First-principles data

DFT (PBE) gives ZrNi3 in R-3m a formation energy of -0.47 eV/atom.

As measured, CsB3O5 (P212121) has an optical gap of 7.42 eV (absorption edge). hybrid DFT (HSE06) predicts that CsB3O5 in Fdd2 has a computed band gap E_g of 6.54 eV.

r²SCAN+U predicts that LiNiIrO4 in Imma has a net magnetization of 0.00 μB/atom.

DFT (r2SCAN) gives Mn4FeCo3 in P4/nmm a computed band gap E_g of 0.00 eV.

DFT (r2SCAN) predicts that SrCd2As2 in P-3m1 has a G of 32 GPa and a Young's modulus of 79 GPa.

DFT (PBE) gives PrSeCl in Pnma a ρ_calc of 5.66 g cm⁻³ and an energy above the convex hull of competing phases of 25 meV/atom.

In the lab, ZrH (P42/mmc) shows a volume of 13.01 Å³/atom (diffraction). DFT (r2SCAN) predicts that ZrH in R-3m has a cell volume per atom of 13.3 Å3/atom.

DFT (r2SCAN) predicts that CaMn2Sb2 in I41md has a current spin polarization along the optimal direction of 0.0 %, a maximum altermagnetic spin splitting of 0.00 eV, a mean altermagnetic spin-splitting energy ⟨ΔE⟩ of 0.000 eV and a stabilization energy of the best altermagnetic state over the best non-altermagnetic state of -2.2 meV per magnetic atom.

DFT (r2SCAN) predicts that CeCuSbF in P4/nmm has a formation energy of -1.89 eV/atom.

r²SCAN+rVV10 gives Cu3BrCl2 in Cmc21 a formation energy of -0.48 eV/atom.

hybrid DFT (HSE06) predicts that Ag2Pb2O3 in P-1 has a computed band gap E_g of 1.45 eV.

DFT (r2SCAN) gives LiPb2CuO4 in I4mm a ρ_calc of 7.15 g cm⁻³, an energy above the convex hull of competing phases of 136 meV/atom and an atomization energy per atom of 3.91 eV/atom.

r²SCAN+rVV10 gives CsMn2AsPo in I4mm a ρ_calc of 5.91 g cm⁻³, an energy above the convex hull of competing phases of -5 meV/atom and an atomization energy per atom of 3.32 eV/atom.

DFT (r2SCAN) gives PbSb2O6-type CaSb2O6 a B_0 of 110 GPa.

r²SCANh gives Be2GeSiN4 in I-4 a net magnetization of 0.00 μB/atom.

r²SCAN+U predicts that VMoO3 in R3c has a ρ_calc of 5.85 g cm⁻³ and an energy above the convex hull of competing phases of 15 meV/atom.